Computed values

monoclinic NiP2 (C2/c), +1.6% biaxial strain in the (100) plane, other dimensions held | PBEsol (remark: doubtful: the k-points may have missed a band edge, or a crossing of bands) | calculated smallest valence-to-conduction band gap at the same k-point: 0.449 eV; vs experiment: unstrained NiP2 (monoclinic, C2/c): band gap = 0.5 eV (polycrystal, thermal gap, extrapolated to 0 K, resistivity versus temperature)
Zn$_2$ZrTiO$_6$ (zinc zirconium titanium oxide) (C2/m), biaxial ε$_∥$ = +1%, (001) plane | HSEsol | calculated smallest valence-to-conduction band gap at the same k-point: 4.129 eV
Ga5BN6 (R3) | PBEsol | calculated smallest valence-to-conduction band gap at the same k-point: 2.363 eV
In2GaN3 (P-3m1) | GW (G0W0@PBEsol) | calculated smallest valence-to-conduction band gap at the same k-point: 1.546 eV
BaClP (Cc), -3% (001) biaxial strain, out-of-plane dimension fixed | HSE06@PBE | calculated smallest valence-to-conduction band gap at the same k-point: 1.696 eV
Zn$_2$PbTe$_3$ (zinc lead telluride) (P3m1) | r2SCAN | calculated smallest valence-to-conduction band gap at the same k-point: 1.516 eV
TiPtSi (F-43m), +1% uniaxial strain along [001] | B3LYP | calculated smallest valence-to-conduction band gap at the same k-point: 2.943 eV
Cd$_2$GeO$_6$Si (R3) | PBE | calculated smallest valence-to-conduction band gap at the same k-point: 1.906 eV
tin disulfide (SnS$_2$) (I$\bar{4}$2d) | r²SCAN+rVV10 | calculated smallest valence-to-conduction band gap at the same k-point: 2.155 eV; vs experiment: SnS2 (P-3m1): smallest direct gap = 2.88 eV (optical measurement)
Al$_2$GaInN$_{12}$Sc$_8$ (P$\bar{1}$) | PBE | calculated smallest valence-to-conduction band gap at the same k-point: 0.807 eV
Zr2N2O (I4/mmm), at 3 GPa | GW (G0W0@PBEsol) | calculated smallest valence-to-conduction band gap at the same k-point: 3.013 eV
Ga$_5$AlP$_6$ (gallium aluminum phosphide) (Cm) | GW (G0W0@PBE) | calculated smallest valence-to-conduction band gap at the same k-point: 2.545 eV
WMo3Se8 (Pmm2) | rev-vdW-DF2 | calculated smallest valence-to-conduction band gap at the same k-point: 1.111 eV
K$_3$AgO$_2$ (potassium silver oxide) (Pn$\bar{3}$m), pressure: 4 GPa | HSE06@PBE | calculated smallest valence-to-conduction band gap at the same k-point: 1.566 eV
Ge$_2$HfO$_8$Zr (C2/m), uniaxial [010] strain of +1.5%, laterally clamped | r2SCAN | calculated smallest valence-to-conduction band gap at the same k-point: 1.800 eV
ordered Mg$_{0.5}$Zn$_{0.5}$O (P3m1), pressure: 3 GPa | HSE06@PBE | calculated smallest valence-to-conduction band gap at the same k-point: 3.665 eV; vs experiment: Mg0.5Zn0.5O (alloy, P63mc): band gap = 4.5 eV (film)